Calculated properties

1. ordered AlP₀.₂Sb₀.₈ (R3m): rMS-RPBEl theoretical smallest direct gap 0.733 eV
2. ScZrSi₂P₂ (P4mm): optB86b-vdW volume 17.1 Å³/atom
3. α-GeSe (Pnma), +0.5% uniaxial strain along [010]: rVV10 (remark: without LO-TO splitting) highest zone-center phonon frequency 208 cm-1; vs measured: unstrained GeSe (gamma, hexagonal layered, P63mc): highest zone-centre phonon 269 cm⁻¹ (Raman spectroscopy)
4. BaO (P6₃/mmc), wurtzite input cell: r2SCAN theoretical band gap 2.53 eV; vs measured: BaO (rocksalt, Fm-3m): band gap 4.0 eV
5. SrMgAuSi2 (I-4m2): SG4 density of states within about 0.2 eV of the Fermi level 0.236 states/eV per atom
6. TiO2 (Fd-3m): RS-DDH theoretical band gap 6.35 eV; vs measured: TiO2 (anatase, I41/amd): band gap 3.2 eV
7. CoZn₅ (R32): HISS (remark: without LO-TO splitting) highest zone-center phonon frequency 233 cm-1
8. La₃YAg₄Te₈ (P1): HISS mean electron effective mass 0.55 m_e
9. ordered Al₀.₅In₀.₅P₀.₂₅As₀.₂₅Sb₀.₅ (Cm), ε_[100] = -1.5%, uniaxial: BEEF-vdW (remark: without LO-TO splitting) highest zone-center phonon frequency 342 cm-1
10. ordered Cd₀.₈Mg₀.₂Se₀.₂Te₀.₈ (R3m): PET-OMat-S (machine-learned potential) shear modulus (Hill average) 12.81 GPa, Young's modulus (Hill average) 34.37 GPa, elastic constant C11 57.19 GPa, elastic constant C12 27.52 GPa, elastic constant C13 23.60 GPa, elastic constant C33 60.44 GPa
11. Ba₂SrIn (P4mm): r2SCAN resistivity from phonons at 300 K (in the basal plane) 92.91 μΩ cm, resistivity from phonons at 300 K (along c) 127.8 μΩ cm, electron-phonon coupling constant λ 0.631, electrons' mean free path at 300 K 3.236 nm
12. Ag₂Al (Fm-3m): rSCAN density of states within about 0.2 eV of the Fermi level 0.380 states/eV per atom, mean Fermi velocity 12.27 10⁵ m/s